Computed values

Q: What does r2SCAN+SOC give for Al2 Ir1 Rh1 [Fm$\bar{3}$m]?
A: The average volume per atom is 13 Å³ per atom.

Q: What does PET-OMat-S (machine-learned potential) give for ZrTaW4 [P63mc]?
A: The average volume per atom is 18 Å³ per atom.

Q: What does DFT-PBEsol give for Ag1 Cu1 Nb2 O6 [P2$_1$]?
A: The average volume per atom is 11 Å³ per atom.

Q: What does PET-OMat-S (machine-learned potential) give for YAl3N4 [Pm-3m]?
A: The average volume per atom is 11 Å³ per atom.

Task: estimate the MACE-MPA-0 (machine-learned potential) result for Ge2C [I41/amd] (remark: doubtful: it relaxed to a cell whose proportions differ from the given one's by over 8%).
Answer: average volume per atom 15 Å³ per atom

Q: What does SOGGA11 give for Ga1 Ge1 In2 Zn2 [P1]?
A: The average volume per atom is 21 Å³ per atom.

Task: estimate the DFT-HSE06 result for As3 Cd2 K1 Zn2 [R$\bar{3}$m].
Answer: average volume per atom 25 Å³ per atom

Q: What does DFT-HSE06 give for Bi2 Mg3 N8 Sb2 Zn1 [P1]?
A: The average volume per atom is 15 Å³ per atom.

Q: What does DFT-PBEsol give for H2 I4 K1 Rb1 [I422]?
A: The average volume per atom is 35 Å³ per atom.

Task: estimate the EAM (force field) result for L12 Fe3Pt [Pm-3m].
Answer: average volume per atom 12 Å³ per atom
When Fe3Pt (Pm-3m) is measured, the volume is 14.49 Å³/atom (diffraction).

Q: What does DFT-PBEsol give for Fe1 Mn3 [I4/mmm] (remark: doubtful)?
A: The average volume per atom is 10 Å³ per atom.

Task: estimate the DFT-PBEsol result for CdZn5O6 [Cm].
Answer: average volume per atom 13 Å³ per atom

Q: What does MS-PBEl give for Nb1 Se1 [P$\bar{6}$m2]?
A: The average volume per atom is 18 Å³ per atom.

Q: What does r2SCAN+D3(BJ) give for In2Al2Se3Te [Pm]?
A: The average volume per atom is 29 Å³ per atom.

Q: What does PET-OMAD-S (machine-learned potential) give for Ga1 H6 Na3 [Fm$\bar{3}$m]?
A: The average volume per atom is 12 Å³ per atom.

Q: What does GFN1-xTB (tight binding) give for As3 Ga5 P2 [Imm2]?
A: The average volume per atom is 23 Å³ per atom.